Calculated properties

According to HSE06, LiCa2AlGe2 (Pmc21) has a calculated Eg of 0.00 eV.
At the r²SCAN level, Mn4PbSb3 (P-6m2) shows a calculated Eg of 0.00 eV.
At the HSEsol level, ZnBeSe2 (I-42d) shows a formation energy from the elements of -0.90 eV per atom.
At the r2SCAN+rVV10 level, NiHf2Te2 (P63/mmc) shows a formation energy from the elements of -0.44 eV per atom.
At the r2SCAN+U level, Fe2W3O12 (Pm) shows a formation energy from the elements of -1.97 eV per atom.
At the r²SCAN level, Mg4O(SO4)3 (P-43m) shows a volumetric mass density of 1.41 g cm⁻³, a formation energy with respect to competing phases of 99 meV atom⁻¹ and an energy of cohesion of 4.74 eV per atom.
According to r2SCAN+U, Ba8Co8O23 (P63/mmc) has an atomic volume of 13.6 Å³ per atom.
At the r²SCAN level, Ag2HgGeTe4 (I-4) shows a calculated Eg of 0.09 eV.
At the r²SCAN level, CeGdRu6C2 (Fm-3m) shows a volumetric mass density of 10.77 g cm⁻³, an energy of cohesion of 6.33 eV per atom and a N(EF) of 0.37 per eV per atom.
According to r²SCAN, Sr2LaMn2O7 (I4mm) (remark: the magnetic order is undecided) has a largest site-resolved magnetic moment of 2.97 μB, a magnetisation μ0M of 0.55 T, an abs((N_↑ − N_↓)/(N_↑ + N_↓)) at EF of 100 % and an E(lowest non-FM order) − E(FM) of 2 meV per magnetic atom. Experiment gives Sr2LaMn2O7 (bilayer Ruddlesden-Popper, tetragonal, type-A AFM, I4/mmm) an ordered moment of 2.63 μB (for Mn, 20 K, single crystal neutron diffraction).
At the r2SCAN+U level, MnICl (Pmm2) shows a volumetric mass density of 3.49 g cm⁻³ and a formation energy with respect to competing phases of 75 meV atom⁻¹.
At the r²SCAN level, Cu3Zn2Ga3S8 (P222) shows a volumetric mass density of 4.34 g cm⁻³, a formation energy with respect to competing phases of 8 meV atom⁻¹ and an energy of cohesion of 3.70 eV per atom.
At the r²SCAN level, K2MoCl4 (P4/mmm) shows a magnetization M of 0.00 μ_B/atom.
According to PBE, La5Ni4P5 (R-3m) has a volumetric mass density of 6.31 g cm⁻³, a formation energy with respect to competing phases of 10 meV atom⁻¹, an energy of cohesion of 5.35 eV per atom and a N(EF) of 0.37 per eV per atom.
According to the learned potential PET-OMATPES, at its own relaxed structure and not DFT's, Gd4Sc2O9 (C2/m) has an equilibrium volume predicted by a machine-learned interatomic potential of 13.39 Å³ per atom, an E_f (MLIP energies, MLIP-relaxed geometries) of -3.747 eV per atom and an energy relative to competing phases from a machine-learning potential at its own optimized geometries of 30 meV atom⁻¹.
At the r²SCAN level, YBeB (P63/mmc) shows a volumetric mass density of 4.22 g cm⁻³, a formation energy with respect to competing phases of 135 meV atom⁻¹, an energy of cohesion of 4.95 eV per atom and a N(EF) of 0.42 per eV per atom.
According to r²SCAN, PbMo6Se8 Chevrel phase has a formation energy from the elements of -0.61 eV per atom.
At the r²SCAN level, Mn4PdAu (P4/mmm) shows a formation energy from the elements of -0.34 eV per atom.
At the r²SCAN level, KCo2Se2 (I4/mmm) shows an atomic volume of 20.8 Å³ per atom.
According to r2SCAN+D4, (C2H4O)(Br2) (Cmcm) has a formation energy with respect to competing phases of 370 meV atom⁻¹.
At the HSE06 level, Cs34Sr7S24 (P1) shows a calculated Eg of 2.90 eV.
According to r2SCAN+U, Cs2ZnFeO4 (I-4) has an atomic volume of 18.0 Å³ per atom.
According to r²SCAN, Li3ScBr6 (C2/m) has a magnetization M of 0.00 μ_B/atom.
At the r²SCAN level, LaMgCo4 (F-43m) shows an atomic volume of 15.2 Å³ per atom.
According to HSE06, La2Ta2O7Br2 (C2/m) has an atomic volume of 15.5 Å³ per atom.
At the r2SCAN+rVV10 level, RuReBr2Cl4 (C2/m) shows an atomic volume of 24.7 Å³ per atom.
According to r2SCAN+rVV10, CsHgBr2Cl (P4/mbm) has an atomic volume of 33.4 Å³ per atom.
At the r2SCAN+rVV10 level, TlReOCl5 (Ama2) shows an atomic volume of 26.2 Å³ per atom.
According to r2SCAN+U, Li4MnFe3O8 (C2/m) has a volumetric mass density of 4.29 g cm⁻³ and a formation energy with respect to competing phases of 34 meV atom⁻¹.
At the PBE level, Sb2O3 (P-3m1) shows an atomic volume of 25.3 Å³ per atom. Experimentally, Sb2O3 (Fd-3m) has a volume of 17.34 Å³/atom (diffraction).
According to DD-r2SCANH with spin-orbit coupling, Na2Cu2SeS (P-6m2) has a calculated Eg of 1.33 eV.
At the r2SCAN+U+rVV10 level, FeCrBr4 (P21212) shows a largest site-resolved magnetic moment of 3.60 μB, a magnetisation μ0M of 0.00 T and an E(lowest non-FM order) − E(FM) of -24 meV per magnetic atom.